Computed values

We ran rVV10 on Ba2V4Te3O18 (space group C2/c) and found that its theoretical smallest direct gap is 2.78 eV.
When cesium tetrachloromercurate (space group Pnma) is calculated with MS2, the theoretical smallest direct gap is 3.42 eV.
When MgCr2O4 (space group Fd-3m) is calculated with DFT-HSE06, the theoretical smallest direct gap is 4.76 eV. In experiments on MgCr2O4 (Fd-3m), the band gap is 3.1 eV (nanostructure).
When karrooite (magnesium dititanate) (space group Cmcm) is calculated with vdW-DF2, the theoretical smallest direct gap is 2.75 eV. Experimentally, it has a band gap of 3.4 eV (pseudobrookite).
When alpha-MoO3 (space group Pnma) (on the r2SCAN+rVV10 structure) is calculated with PBE0 (remark: it relaxed far from the starting structure), the theoretical smallest direct gap is 4.98 eV. In the lab, MoO3 (orthorhombic alpha-MoO3, Pnma) shows a smallest direct gap of 3.2 eV (nanostructure, diffuse reflectance spectroscopy).
We ran r2SCAN0 on Rb5Li6B11O22 (space group C2) (on the r2SCAN structure) and found that its theoretical smallest direct gap is 7.27 eV.
When orthorhombic lithium thiogallate is calculated with HSE06+D3, the theoretical smallest direct gap is 4.43 eV. Measurements on it find a band gap of 4.15 eV (orthorhombic Pna21, single crystal, optical absorption).
When B1 rubidium chloride is calculated with DFT-HSE06, the theoretical smallest direct gap is 6.17 eV. Experiment gives it a band gap of 8.3 eV.
We ran TASK on Cs2Hg3S4 (space group Ibam) (geometry from r2SCAN plus rVV10 nonlocal correlation) and found that its theoretical smallest direct gap is 3.15 eV. Measurements on it find a band gap of 2.81 eV (direct).
We ran r2SCAN0 on ottemannite tin sesquisulfide and found that its theoretical smallest direct gap is 2.51 eV.
When lithium triniobate (space group P21/c) is calculated with r2SCAN0, the theoretical smallest direct gap is 5.88 eV. When it is measured, the band gap is 3.76 eV (powder, diffuse reflectance).
When KB3O5 (space group P21/c) is calculated with HSE06+D3, the theoretical smallest direct gap is 7.08 eV.
We ran LC-ωPBE on TiS3 (space group P21/m) (on the r2SCAN+rVV10 structure) and found that its theoretical smallest direct gap is 5.81 eV. When it is measured, the band gap is 0.9 eV (77 K, photocurrent spectroscopy).
When Pb3O4 (space group P42/mbc) is calculated with DFT (LDA), the theoretical smallest direct gap is 1.29 eV.
When Na2In2SiS6 (space group Cc) is calculated with r2SCANh, the theoretical smallest direct gap is 3.51 eV. In experiments on it, the band gap is 3.27 eV (monoclinic).
We ran DFT-HSE06 on LaPO4 (space group P21/c) and found that its theoretical smallest direct gap is 7.57 eV. When it is measured, the band gap is 8.7 eV.
We ran G₀W₀@PBE on CsSe3YZn (space group Cmcm) (geometry from r2SCAN plus rVV10 nonlocal correlation) and found that its theoretical smallest direct gap is 3.59 eV. As measured, CsSe3YZn (Cmcm) has a band gap of 2.29 eV (orthorhombic, single crystal, (001) face).
When α-Zn3P2 (space group P42/nmc) (on the r2SCAN structure) is calculated with HISS, the theoretical smallest direct gap is 1.51 eV. Measurements on it find a band gap of 1.5 eV (tetragonal, direct).
We ran B3LYP on Hg3S4Tl2 (space group C2/c) (geometry from r2SCAN plus rVV10 nonlocal correlation) (remark: it relaxed far from the starting structure) and found that its theoretical smallest direct gap is 2.84 eV.
When NaInSe2 (space group R-3m) (on the r2SCAN structure) is calculated with B3LYP, the theoretical smallest direct gap is 2.37 eV.
When silver niobate (space group Pbcm) (r2SCAN-optimized structure) is calculated with r2SCAN0, the theoretical smallest direct gap is 4.23 eV. In the lab, AgNbO3 (Pbcm) shows a band gap of 2.8 eV (polycrystal, UV-vis absorption).
When indium hydroxide (space group R-3) is calculated with DFT-HSE06, the theoretical smallest direct gap is 4.77 eV. When In(OH)3 (cubic, Im-3) is measured, the band gap is 4.99 eV (powder, UV-vis diffuse reflectance).
We ran r2SCAN0 on layered perovskite Sr2RuO4 (space group I4/mmm) and found that its theoretical smallest direct gap is 2.55 eV.
When weissbergite (thallium antimony sulfide) (space group P-1) (geometry from r2SCAN plus rVV10 nonlocal correlation) is calculated with G₀W₀@HSE06, the theoretical smallest direct gap is 2.30 eV. Experimentally, TlSbS2 (P-1) has a smallest direct gap of 1.69 eV (300 K, reflectivity).